Computed values

Task: estimate the PET-OMat-S (machine-learned potential) result for half-Heusler ZrCoSb.
Answer: volume per atom 18.9 Å^3/atom

Q: What does PBE give for Nb2CGa MAX phase (P63/mmc)?
A: The volume per atom is 14.6 Å^3/atom.

Task: estimate the WC result for D022 NbAl3 (I4/mmm).
Answer: volume per atom 15.7 Å^3/atom

Task: estimate the PBEsol result for B11 ZrAg (P4/nmm).
Answer: volume per atom 19.4 Å^3/atom
Measurements on ZrAg (P4/nmm) find a volume of 19.85 Å³/atom (diffraction).

Q: What does PBE give for CsCl-type LiAg?
A: The volume per atom is 16.1 Å^3/atom.
Experimentally, it has a volume of 15.90 Å³/atom (diffraction).

Q: What does PW91 give for NbWAl6 (Cmmm)?
A: The volume per atom is 15.6 Å^3/atom.

Q: What does r2SCAN give for TlLuS2 (R-3m)?
A: The volume per atom is 25.1 Å^3/atom.

Q: What does SevenNet-l3i5 (machine-learned potential) give for wurtzite ZnO (+3.6% (0001) biaxial strain)?
A: The volume per atom is 12.8 Å^3/atom.
Experimentally, unstrained ZnO (P63mc) has a volume of 11.80 Å³/atom (diffraction).

Q: What does LDA give for alpha-cristobalite SiO2 (P41212)?
A: The volume per atom is 13.8 Å^3/atom.
When it is measured, the volume is 14.27 Å³/atom (diffraction).

Q: What does PBEsol give for hcp Cd (P63/mmc) (at 4 GPa) (remark: doubtful: the cell's symmetry or starting geometry may have kept it from a lower structure)?
A: The volume per atom is 19.6 Å^3/atom.
Measurements on Cd (P63/mmc) at ambient pressure find a volume of 21.59 Å³/atom (diffraction).

Q: What does r2SCAN give for D022-TiGa3 (I4/mmm) (+1% biaxial strain in the (001) plane)?
A: The volume per atom is 15.7 Å^3/atom.
Experimentally, unstrained TiGa3 (I4/mmm) has a volume of 15.67 Å³/atom (diffraction).

Task: estimate the PBEsol result for SiGe (P-3m1) (+2% (0001) biaxial strain).
Answer: volume per atom 22.0 Å^3/atom

Task: estimate the WC result for CaMg2As2 (P-3m1).
Answer: volume per atom 23.1 Å^3/atom
When it is measured, the volume is 23.26 Å³/atom (diffraction).

Q: What does PBEsol give for BaLi5 (P6/mmm)?
A: The volume per atom is 28.1 Å^3/atom.

Task: estimate the PBEsol result for face-centered cubic Rh.
Answer: volume per atom 13.5 Å^3/atom
When Rh (Fm-3m) is measured, the volume is 13.75 Å³/atom (diffraction).

Q: What does PBE give for cubic ZnSe (-1% (001) biaxial strain)?
A: The volume per atom is 23.4 Å^3/atom.
When unstrained ZnSe (F-43m) is measured, the volume is 22.76 Å³/atom (diffraction).